argutite (GeO2): theory against experiment

Shear modulus
- calculated, LDA: 141 GPa
- calculated, PBEsol: 132.6 GPa
- calculated, BEEF-vdW: 122 GPa
- calculated, vdW-DF2: 106 GPa
- calculated, r2SCAN: 149 GPa
- calculated, revPBE: 118 GPa
- calculated, r²SCAN+D3(BJ)-ATM: 149.9 GPa
- calculated, HSE06: 151 GPa
- calculated, r²SCAN+rVV10: 150 GPa
- calculated, RPBE: 116 GPa
- calculated, PBE: 122.3 GPa
- calculated, PBE+D3: 104.8 GPa
- calculated, PBE0: 151 GPa
- calculated, PET-OMAD-S+D3(BJ) (machine-learned potential): 122.1 GPa
- lab: 150 GPa (tetragonal, isotropic average)
- lab: 150.9 GPa (rutile, 293 K, Hill average of single-crystal elastic constants, ultrasonic pulse)
- lab: 150.8 GPa (rutile structure, 298 K, isotropic average)

C11
- calculated, PBE: 257.4 GPa
- calculated, PBE0: 333 GPa
- calculated, r²SCAN+rVV10: 336 GPa
- calculated, BLYP: 232 GPa
- calculated, revPBE: 239 GPa
- calculated, r2SCAN: 328 GPa
- calculated, vdW-DF3-opt2: 280 GPa
- calculated, r²SCAN0: 375 GPa
- calculated, PBEsol: 293.3 GPa
- calculated, SCAN: 319 GPa
- calculated, HSE06: 330 GPa
- calculated, MACE-MPA-0 (machine-learned potential): 275.3 GPa
- calculated, B3LYP: 301 GPa
- calculated, LDA: 323.2 GPa
- lab: 337.2 GPa (rutile structure, 298 K)

Bulk modulus
- calculated, LDA: 252 GPa
- calculated, PBE: 202 GPa
- calculated, vdW-DF-cx, Reuss's bound, as under hydrostatic pressure: 222 GPa
- calculated, HSEsol: 272 GPa
- calculated, r²SCAN+D4: 258 GPa
- calculated, HSE06: 253 GPa
- calculated, PBE0: 255 GPa
- calculated, revPBE+D3: 217 GPa
- calculated, BLYP: 180 GPa
- calculated, PBEsol, Reuss's bound at 300 K, on the crystal relaxed again in that: 209 GPa
- calculated, optB88-vdW, Reuss's bound, as under hydrostatic pressure: 209 GPa
- calculated, optB86b-vdW: 222 GPa
- calculated, PBEsol, Reuss's bound, as under hydrostatic pressure: 222 GPa
- calculated, r2SCAN: 252 GPa
- lab: 257.6 GPa (rutile structure, 298 K, adiabatic)

Band gap
- calculated, HSE06: 3.69 eV
- calculated, GW (G₀W₀@LDA): 3.66 eV
- calculated, GW (G₀W₀@HSE06): 4.76 eV
- calculated, GW (G₀W₀@PBE): 3.50 eV
- calculated, LDA: 1.55 eV
- calculated, GW (G₀W₀@r²SCAN): 4.30 eV
- calculated, vdW-DF2: 0.42 eV
- calculated, PBE+D3(BJ)-ATM: 1.38 eV
- calculated, HSE06+D3: 4.04 eV
- calculated, DD-r²SCANH with spin-orbit coupling: 4.97 eV
- calculated, mBJ: 3.53 eV
- calculated, GW (G₀W₀@PBEsol): 3.67 eV
- calculated, r2SCAN: 2.40 eV
- calculated, PBE0: 4.33 eV
- lab: 4.68 eV (rutile, 10 K, optical absorption)

Debye temperature
- calculated, CHGNet 0.3.0 (machine-learned potential): 633.8 K
- calculated, MACE-MPA-0+D3(BJ) (machine-learned potential): 732.3 K
- calculated, SevenNet-0 (machine-learned potential): 681.1 K
- calculated, rigid-ion Morse (force field): 809.2 K
- calculated, HSE06: 775 K
- calculated, LDA: 740.1 K
- calculated, RPBE: 699.2 K
- calculated, r²SCAN+D3(BJ)-ATM: 771.2 K
- calculated, r²SCAN, from the elastic constants: 755 K
- calculated, PBE: 701.8 K
- calculated, r2SCAN: 775.7 K
- calculated, MACE-MPA-0 (machine-learned potential): 721.4 K
- calculated, rev-vdW-DF2: 719.2 K
- calculated, PBEsol: 727.7 K
- lab: 870 K (tetragonal)
- lab: 773.3 K (rutile, 293 K, from elastic constants, Hill average of single-crystal elastic constants, ultrasonic pulse)

C44
- calculated, PBE0: 158 GPa
- calculated, optB88-vdW: 136 GPa
- calculated, HSE06: 158 GPa
- calculated, PBEsol+D3(BJ): 133.1 GPa
- calculated, r²SCAN0: 175 GPa
- calculated, PBE: 130.1 GPa
- calculated, revTPSS: 146 GPa
- calculated, MS2: 155 GPa
- calculated, CHGNet 0.3.0 (machine-learned potential): 112 GPa
- calculated, LDA: 152 GPa
- calculated, r²SCAN+D4: 161 GPa
- calculated, r2SCAN: 159.1 GPa
- calculated, optB86b-vdW: 139 GPa
- calculated, PBEsol: 142 GPa
- lab: 161.5 GPa (single crystal, ultrasonics)

C12
- calculated, vdW-DF2: 122 GPa
- calculated, LDA: 197 GPa
- calculated, r2SCAN: 187 GPa
- calculated, PBE: 141.6 GPa
- calculated, rev-vdW-DF2: 133 GPa
- calculated, rigid-ion Morse (force field): 184 GPa
- calculated, revPBE+D3: 169 GPa
- calculated, PBEsol: 172.1 GPa
- calculated, PBE0: 182 GPa
- calculated, BLYP: 114 GPa
- calculated, revTPSS: 179 GPa
- calculated, vdW-DF3-opt2: 171 GPa
- calculated, optB86b-vdW: 171 GPa
- calculated, MACE-MPA-0+D3(BJ) (machine-learned potential): 159.1 GPa
- lab: 188.2 GPa (rutile structure, 298 K)

Electronic dielectric constant
- calculated, r²SCAN+D3(BJ): 3.984
- calculated, SOGGA: 4.384
- calculated, HSE06, on the structure from B3LYP: 3.92
- calculated, B3LYP: 3.94
- calculated, LDA: 4.302
- calculated, r²SCAN shifted to the HSE06 gap: 3.67
- calculated, HSE06: 3.83
- calculated, AM05: 4.233
- calculated, PBE: 4.36
- calculated, PBEsol: 4.404
- calculated, r2SCAN: 4.01
- calculated, r²SCAN+D3(BJ)-ATM: 3.991
- calculated, r²SCAN with independent particles and HSE06's gap: 3.66
- calculated, GAM: 4.131
- lab: 4.4 (along c)
- lab: 4.1 (in the basal plane)

Young's modulus
- calculated, optB88-vdW: 315 GPa
- calculated, PBE0: 379 GPa
- calculated, RPBE: 287 GPa
- calculated, r2SCAN: 373 GPa
- calculated, LDA: 357 GPa
- calculated, rVV10: 288 GPa
- calculated, PBE+D3: 264.8 GPa
- calculated, HSE06+D3: 391 GPa
- calculated, r²SCAN+rVV10: 376 GPa
- calculated, rev-vdW-DF2: 318 GPa
- calculated, PBE: 305.2 GPa
- calculated, revTPSS: 338 GPa
- calculated, HSE06: 377 GPa
- calculated, PBEsol: 333.7 GPa
- lab: 378 GPa (tetragonal)

Longitudinal speed of sound
- calculated, LDA: 8.38 km/s
- calculated, r2SCAN: 8.592 km/s
- calculated, MACE-MPA-0 (machine-learned potential): 7.955 km/s
- calculated, PET-OMAD-S (machine-learned potential): 8.061 km/s
- calculated, CHGNet 0.3.0 (machine-learned potential): 7.3 km/s
- calculated, SevenNet-0 (machine-learned potential): 7.666 km/s
- calculated, AM05: 7.735 km/s
- calculated, PBE: 7.84 km/s
- calculated, MACE-MPA-0+D3(BJ) (machine-learned potential): 8.069 km/s
- calculated, PBEsol: 8.133 km/s
- calculated, PBE+D3: 7.463 km/s
- calculated, PBE+D3(BJ): 7.975 km/s
- calculated, rev-vdW-DF2: 7.937 km/s
- calculated, r²SCAN, from the elastic constants: 8.5 km/s
- lab: 8.56 km/s (rutile, 298 K)